First-principles data

Within r2SCAN+U, O5 P1 Sc1 V1 (C2/c) is found to have an enthalpy of formation of -3.0 eV/atom.
Within DFT (r2SCAN), Ca3 In1 P4 Ru1 (P2/m) is found to have an enthalpy of formation of -0.9 eV/atom.
ThN (P63/mmc) was studied in DFT (r2SCAN), where its enthalpy of formation equals -1.7 eV/atom. In the lab, ThN (Fm-3m) shows a formation enthalpy of -391.2 kJ/mol (298 K).
Within DFT (r2SCAN), N1 Sc3 (P63/mmc) is found to have an enthalpy of formation of -1.1 eV/atom.
Within HSE06+D3, cyclododecasulfur (S) is found to have an enthalpy of formation of 0.0 eV/atom. Experimentally, S (monoclinic, P21/c) has a formation enthalpy of 0.3 kJ/mol (relative to orthorhombic S).
Within DFT (r2SCAN), Mn3FeB16 (P2/m) is found to have an enthalpy of formation of -0.2 eV/atom.
BiAsS3 (P-3m1) was studied in r2SCAN+rVV10, where its enthalpy of formation equals -0.2 eV/atom.
Within DFT (r2SCAN), C1 Mn2 Ti1 (I4/mmm) is found to have an enthalpy of formation of -0.4 eV/atom.
Within DFT (r2SCAN), Fe1 H6 Mg2 (Fm-3m) is found to have an enthalpy of formation of -0.3 eV/atom. In the lab, it shows a formation enthalpy of -232 kJ/mol (from the van 't Hoff equation).
Within DFT (r2SCAN), As3 Ca1 Cu2 Ta1 (C2) is found to have an enthalpy of formation of -0.5 eV/atom.
Within DFT (r2SCAN), Au1 Ga2 In1 O6 (P2/m) is found to have an enthalpy of formation of -1.5 eV/atom.
Within DFT (r2SCAN), ordered CsGe0.25Si0.75 (P-43n) is found to have an enthalpy of formation of -0.2 eV/atom.